Simulation summary

RhSbSe4, P substituting for Se (next to 1 Rh and 2 Sb) in a sheet, 1 in 24 by HSE → E_vac − E_VBM 6.08 eV
CdGa2GeO6 (space group C2/c), (001) surface, 10.5 Å film by r²SCAN → electron affinity (EA) 5.15 eV
trigonal cobalt antimonate (CoSb2O6) (space group P-31m) by GGA-PBEsol (remark: not the ground state) → min. optical phonon freq. at Γ (imag. as negative) 104.7 cm^-1
monoclinic ZrVSnSe6 (space group Cm), two-dimensional crystal, 1 layer by DFT-LDA → average DOS within approximately ±0.2 eV of the Fermi level 0.544 states/eV per atom, maximum site-projected spin moment 1.006 μ_B
3R beta-CuCNS, Mo(Cu) center, 1 in 8 by GGA-PBEsol → substitution energy 3.21 eV
monoclinic Ag2CdGeSeTe3 (010) surface (space group Cm), 13.3 Å film by SevenNet-0 (machine-learned potential) → γ_surf 0.28 J m-2
CdZnSSe (space group R3m), neutral Se vacancy (site 3 of 4), 48-atom cell by B3LYP → computed widest DOS gap near the Fermi level E_F 1.720 eV, computed energy separation between the highest filled and lowest empty states 1.720 eV [experimental value: Cd0.5Zn0.5S0.5Se0.5 (wurtzite, P63mc): band gap = 2.43 eV (film, 300 K, optical transmission)]
orthorhombic WAlO4 (space group Pmmm) by r²SCAN → cell length a 2.893 Å, b lattice parameter 6.469 Å, lattice parameter c 6.565 Å, ρ 7.429 g/cm3, average nearest-neighbor distance 1.921 Å, mean bond length at the Al site for 6-fold coordination 1.957 Å [experimental value: WAlO4 (C2/m): density = 7.69 g/cm³ (single crystal)]
In4Ga4As5Sb3 (space group Amm2), Te substituting for Sb (site 2 of 2), 1 in 6 by SevenNet-l3i5 (machine-learned potential) → substitution energy -0.14 eV
monoclinic PdGeSe4 (space group P2/m), two-dimensional crystal, 1 layer by HSE06+D3(BJ) → computed lowest direct band-gap energy E_dir 1.221 eV
ThSi2-type YSi2 (space group I41/amd), Cd substituting for Si, 1 in 20 by r²SCAN → cell length a 4.010 Å, lattice parameter c 14.52 Å, average distance from the impurity site to the 3 nearest atoms 2.476 Å, ΔV_atom/V_atom 1.510 %
Cs6KNaS4 (space group I-42m) by r²SCAN → volume 41.8 Å³/atom
La2Zn3InAl4 (space group P-4m2), neutral Al-on-La antisite, 30-atom cell by r²SCAN → average DOS within approximately ±0.4 eV of the Fermi level 0.282 states/eV per atom
rhombohedral Ba6RhPd2Au (space group R3), Pd(i)⁰ center, 30-atom cell by r²SCAN → maximum displacement of a host atom from its unrelaxed position 0.527 Å
MnCo2 (space group Cmcm), (001) surface, 3.9 Å film by vdW-DF2 (remark: doubtful: it includes the strain energy of another functional's geometry) → γ_surf 1.94 J m-2
monoclinic Y4GeBiSe2 (space group P2/m), C(i)⁰ center, 32-atom cell, from the pure elements by PET-MAD-S 1.6 (machine-learned potential) → formation enthalpy 2.27 eV
rhombohedral TaTe2H (space group R3m), Bi(Te) center (site 2 of 2), 1 in 32 by optPBE-vdW → M_tot per cell 0.973 μ_B, maximum site-projected spin moment 0.150 μ_B
Ag7Cu2 (space group R-3), (0001) surface, 13.6 Å film by vdW-DF2 → computed band gap 0.00 eV
tetragonal K2NaSbO4 (100) surface (space group I-4), 15.3 Å film by r²SCAN (remark: doubtful: it includes the strain energy of another functional's geometry) → γ_surf 0.37 J m-2
rhombohedral Rb4MnBr6 (space group R-3c) by DFT-LDA → computed widest DOS gap near the Fermi level E_F 2.491 eV, computed energy separation between the highest filled and lowest empty states 2.491 eV
Re2SeTe3 (space group P-1), sheet, 2 layers by HSE06+D3 → computed lowest direct band-gap energy E_dir 1.649 eV
AuIn (space group P63/mmc), Hg substituting for In, 1 in 16 by HSE03 → average DOS within approximately ±0.4 eV of the Fermi level 0.379 states/eV per atom
monoclinic MgHgZnS3 (space group C2) by vdW-DF3-opt1 → computed widest DOS gap near the Fermi level E_F 1.103 eV, computed energy separation between the highest filled and lowest empty states 1.103 eV
trigonal Lu2SnCl2 (space group P-3m1) by optB88-vdW (remark: without LO-TO splitting) → highest phonon wavenumber at q = 0 (without LO–TO splitting) 214 cm^-1
monoclinic Sn3Bi6Sb2As (space group C2/m) by GGA-PBEsol (remark: doubtful: the cell and its end members may not have kept one structure) → energy of mixing ΔE_mix (reference states: SnBi2Sb and SnBi2As, both in space group R-3m) 3.442 meV/atom
LiSnBr3, V(Sn)⁰ center in a sheet, 20-atom cell, from the pure elements by MACE-MPA-0+D3(BJ) (machine-learned potential) → formation enthalpy 1.99 eV
orthorhombic sodium thiophosphate (Na3PS4) (space group Pmn2_1) by N12 → volume 25.3 Å³/atom [experimental value: Na3PS4 (P-421c): volume = 21.44 Å³/atom (300 K, diffraction)]
Cd2Hg2SSe3 (space group P3m1), (11-20) surface, 10.7 Å film by r²SCAN → average nearest-neighbor distance 2.576 Å, distance between the top and bottom atomic planes of the slab 9.093 Å, closest atom–atom distance 2.442 Å
orthorhombic Ti10Ge3Si3 (space group Amm2), Sb(Si) center (site 2 of 2), 1 in 6 by GGA-PBEsol → substitution energy 0.86 eV
triclinic HfZrSn2Se8 (space group P-1) by r²SCAN → computed band gap 0.00 eV
CrB-type manganese monoboride, Lu(Mn) center, 25% Lu by PBEsol+SOC → average DOS within approximately ±0.4 eV of the Fermi level 0.642 states/eV per atom, M_tot per cell 5.198 μ_B, maximum site-projected spin moment 2.148 μ_B, maximum absolute local orbital moment 0.024 μ_B
rhombohedral TaNb (space group R-3m) by r²SCAN+SOC → ΔH_f 0.10 eV atom⁻¹